Hg2Zn5S4Se3 (R3m) by r²SCAN → calculated band gap 0.26 eV
Pb6CdSnSe8 (P2/m), -0.5% strain applied along the [100] axis by GGA-PBEsol → calculated band gap 0.00 eV
CaInSn4 (Immm) by SCAN+rVV10 → calculated band gap 0.00 eV
C10H4Br2N4S4 (P2_1/c), under an applied pressure of 4 GPa by HISS → calculated band gap 1.98 eV
SrNbPS2 (P4/mmm) by HSE → calculated band gap 0.00 eV
AuS2TaO7 (Cmcm) by evGW@r2SCAN → calculated band gap 4.04 eV
CdHfO3 (R32), R3 chemical order, 12% hetero-pairs by B3LYP → calculated band gap 2.69 eV
SrMgCoGa2 (P4/mmm), FM ordering by r²SCAN → calculated band gap 0.00 eV
Ti4S3SeTe4 (P3m1), on the lattice of Mo4S3SeTe4 by r2SCAN+rVV10 → calculated band gap 0.00 eV
Sb2NaTe4 (P3m1) by LDA → calculated band gap 0.00 eV
Pb5STe4 (Imm2) by r2SCAN+rVV10 → calculated band gap 0.91 eV
Bi2YS4I (C2/m) by RS-DDH → calculated band gap 1.85 eV
PbVNO2 (P4/mmm), in the unit cell of PbTaNO2 by rSCAN → calculated band gap 0.00 eV
CuBS2 (P21), +1.5% uniaxial strain along [001], other dimensions held by mBJ → calculated band gap 1.53 eV; vs lab value: CuBS2 (I-42d): optical gap = 3.61 eV (at an unstated temperature, by diffuse reflectance, on a powder)
Pd2Se3 (R-3m) by TM → calculated band gap 0.00 eV
PbZrO3 (R-3c), +3% shear deformation between [1-100] and [0001] by r²SCAN → calculated band gap 2.87 eV
Ag2SiS3 (P21/c), +2% uniaxial strain along [010] by ωB97X → calculated band gap 7.32 eV
Zn4SeTe2S (Cm), +0.8% strain applied along the [001] axis by GLLB-SC → calculated band gap 1.55 eV
KAg3CdC6N6 (P312) by PBE0 → calculated band gap 4.30 eV
Ba3Sr3Zn2CdGa3 (Imm2) by r²SCAN → calculated band gap 0.00 eV
Al3SiCP2N (Pm), Pm order with 46% unlike pairs by HSE → calculated band gap 0.62 eV
Lu3O (R-3c), on the lattice of Y3O by GGA-PBEsol → calculated band gap 0.00 eV
C4F12O5Sb2 (C2/c) by DD-PBE0 → calculated band gap 9.54 eV
Ca3ScNSb2 (Immm) by HSE → calculated band gap 0.49 eV
Ba2SrRu3O9 (R-3m) by rVV10 → calculated band gap 0.00 eV
Sr2AgBi (P4/mmm), P4/mmm chemical order, 33% hetero-pairs by GGA-PBEsol → calculated band gap 0.00 eV
X2-Y2SiO5, under biaxial strain of +2% in the (001) plane by r2SCANh → calculated band gap 6.12 eV; vs lab value: unstrained Y2SiO5 (C2/c): optical gap = 6.69 eV (8 K)
V7Cr6 (R-3m) by PBEsol+DMFT → calculated band gap 0.00 eV
HgAlGaSe2Te2 (C2) by PBE0 → calculated band gap 2.43 eV
FeNO4 (C2) by LC-ωPBE → calculated band gap 9.05 eV
TlInF6 (R-3) by RS-DDH → calculated band gap 6.48 eV
rh-In2O3, under uniaxial strain of -4.5% in the [1-100] direction, other dimensions fixed by GGA-PBEsol → calculated band gap 1.30 eV; vs lab value: unstrained In2O3 (corundum type, R-3c): band gap = 3.0 eV (approximate)